DFT results

According to GGA-PBEsol, orthorhombic ordered Ba$_{0.5}$Ca$_{0.5}$Ga$_4$ (No. 65) has a calculated bandgap of 0.00 eV.

According to PBE+D3, the (100) surface of GaAlN2 (Pmn21) (9.4 Å film) has a calculated bandgap of 2.49 eV.

According to GGA-PBEsol, the (11-20) surface of Al4P3Sb (R3m) (9.9 Å film) has a calculated bandgap of 0.28 eV.

According to LAK, the (11-20) surface of wurtzite CdS (P63mc) (6.2 Å film) has a calculated bandgap of 2.56 eV. When bulk CdS (greenockite, P63mc) is measured, the band gap is 2.4 eV.

At the DFT-LDA level, a (1 0 0) slab of tetragonal KAlF$_4$ (No. 119) (film 18.3 angstroms in thickness) shows a calculated bandgap of 5.79 eV.

According to HSE06@PBE, a (1 1 1) slab of cubic Li$_2$O (No. 225) (film 16.0 angstroms in thickness) has a calculated bandgap of 4.32 eV. When bulk Li2O (Fm-3m) is measured, the band gap is 8.0 eV (single crystal).

At the PW91 level, a (11-20) slab of rhombohedral ZrTiC (No. 160) (film 4.8 angstroms in thickness) shows a calculated bandgap of 0.00 eV.

According to DFT-LDA, a nanosheet of monoclinic SnPtSe$_4$ (No. 12) (2-layer slab) has a calculated bandgap of 0.47 eV.

At the PBE0@PBE level, a (11-20) slab of wurtzite CdTe (No. 186) (film 13.8 angstroms in thickness) shows a calculated bandgap of 2.67 eV. Experiment gives CdTe (P63mc) a band gap of 1.47 eV (film, UV-Vis absorption).

At the GGA-PBEsol level, a (1 1 0) slab of orthorhombic TiTaGe$_2$Si$_2$ (No. 22) (film 4.2 angstroms in thickness) shows a calculated bandgap of 0.00 eV.

At the DFT-LDA level, a (11-20) slab of rhombohedral ordered AlAs$_{0.5}$Sb$_{0.5}$ (No. 160) (film 10.4 angstroms in thickness) shows a calculated bandgap of 0.47 eV.

At the HSE06@PBE level, vacancy-ordered double perovskite Cs$_2$SnCl$_6$ shows a calculated bandgap of 3.99 eV. Measurements on it find a band gap of 3.9 eV (vacancy-ordered double perovskite).

At the PBEsol+D3 level, alpha-cristobalite SiO$_2$ (No. 92) shows a calculated bandgap of 6.29 eV. When SiO2 (quartz, P3121) is measured, the band gap is 9.0 eV (approximate).

At the GGA-PBEsol level, monoclinic Ru$_4$Cu$_3$Al$_3$ (No. 12) shows a calculated bandgap of 0.00 eV.

At the HSE06@PBE level, a sheet of β-GaSe (P63/mmc) (4 layers) shows a calculated bandgap of 1.83 eV. Experiment gives GaSe (P63/mmc) a band gap of 3.5 eV (film, doped, 1 layer, 77 K, scanning tunnelling spectroscopy).

According to PBE+D3(BJ), a (1 1 0) slab of cubic AlSb (No. 216) (film 4.4 angstroms in thickness) has a calculated bandgap of 1.43 eV. As measured, bulk AlSb (zincblende, F-43m) has a band gap of 1.6 eV (0 K).